DFT results

1. MgCd2Hg2Se5 (space group I-4m2): DFT (PBEsol) volume 28.1 Å³/atom
2. Nb5Ge3 (space group I4/mcm), at 15 GPa: HSE06 hybrid DFT volume 15.5 Å³/atom
3. tetragonal PbBi2Ta2O9: SevenNet-l3i5 (machine-learned potential) volume 14.0 Å³/atom
4. CsBrF6 (space group R-3m), +3% uniaxial strain along [0001]: DFT (PBEsol) volume 19.5 Å³/atom [experiment: unstrained CsBrF6 (R-3): volume = 17.48 Å³/atom (diffraction)]
5. K2TaAlO6 (space group Fm-3m), -3% uniaxial strain along [001]: DFT (PBEsol) volume 11.7 Å³/atom
6. InAlBi2 (space group Cm): DFT (PBEsol) volume 34.9 Å³/atom
7. Ti2Pt2InSb (space group I-42d), ε_biax = +1.2% in the (001) plane: MACE-MPA-0 (machine-learned potential) volume 20.4 Å³/atom
8. Cs2K2ZrSe4 (space group C222): SevenNet-0+D3(BJ) (machine-learned potential) volume 46.0 Å³/atom